crystal; symmetry; case; theory; result; experiment
Rb3SiO3(NH2); P-1; -; r2SCAN; volume 16 Å³/atom; -
AgMg2GaTe4; I-42m; Br_i; r2SCAN+rVV10, against HSE06's band edges; "defect's donor level, below the conduction-band bottom 1.35 eV; defect's acceptor level, above the valence-band top 1.02 eV; defect's deepest level, from the nearer band edge 1.02 eV"; -
Ti3Cu4; I4/mmm; face: (1 0 7); r2SCAN, with faces that a learned potential relaxed and DFT didn't; formation energy of a 5 nm particle, from slabs that a learned potential relaxed and DFT didn't 0.107 eV per atom; -
Sn2MoO6; P42/mnm; (211) surface; r2SCAN; surface energy 0.8 J/m2; -
Sc3N2; R-3m; V_N^0; r2SCAN; change of the net moment by a vacancy 0.40 μB; -
K2CdSnO4; P2/c; -; G₀W₀@r2SCAN; calculated band gap by G0W0 3.86 eV; -
MnPdAs; P-62m; neutral Mn vacancy, Mn-rich; r2SCAN; formation energy 0.4 eV; -
NpPt2In7; I4/mmm; -; r2SCAN; formation energy -0.5 eV/atom; -
Zn3Ta2O8; C2/c; -; r2SCAN; "density 7.14 g/cm³; energy above competing phases 0 meV/atom; cohesive energy 5.72 eV/atom"; -
Pb2HgO2I2; C2/m; -; DD-r2SCANH with spin-orbit coupling; calculated band gap 2.6 eV; -
Mn3Pd5; Cmmm; double counting: fixed, kelvin: 600; r2SCAN+DMFT at 600 K with a fixed double counting; magnetic ions' share of the states at the poorer edge of the gap by DMFT, taken as 0 if there is no gap or a wide band sets it 0.00 %; -
BePbP2; I-42d; (101) surface plane; r2SCAN; surface energy 0.8 J/m2; -
NdPd3S4; Pm-3n; (111) surface plane; r2SCAN; work function 4.5 eV; -
chalcopyrite AgGaSe2; I-42d; (110) surface; the study of adsorption in HSE06 (starting from r2SCAN+rVV10's structures); adsorption energy of C by HSE06 5.36 eV; -
HfCoIn; Cmcm; -; r2SCAN; net magnetic moment 0.0 μB/atom; -
Sr3In2O6; I4/mmm; -; r2SCAN; net magnetic moment 0.0 μB/atom; -
Zr5GeSb3; P63/mcm; -; r2SCAN+rVV10; bulk modulus 125 GPa; -
Ta5Ga3; I4/mcm; -; PBEsol; net magnetic moment 0.0 μB/atom; -
TaFeSi2; Immm; (001) surface; r2SCAN; surface energy 2.2 J/m2; -
Ba3Ir2O9; R-3m; -; r2SCAN; "largest atomic moment 0.92 μB; magnetisation 0.00 T; lead of parallel spins over the best other order -139 meV per magnetic atom"; -
chalcopyrite MgSiAs2; -; -; an optimally tuned hybrid with spin-orbit coupling; calculated band gap 2.0 eV; band gap 1.83 eV
InSn2Br5; I4/mcm; -; r2SCAN; "shear modulus 7 GPa; Young's modulus 19 GPa"; -
ScSb3Te6; R-3m; Ni_Sb; the study of a defect (r2SCAN+rVV10, along one configuration coordinate); "width of the defect's emission band at half its height, at 300 K 0.36 eV; defect's Huang-Rhys factor 49.2"; -
Fe3CoGa; R-3m; (11-23) surface; r2SCAN; surface energy 2.3 J/m2; -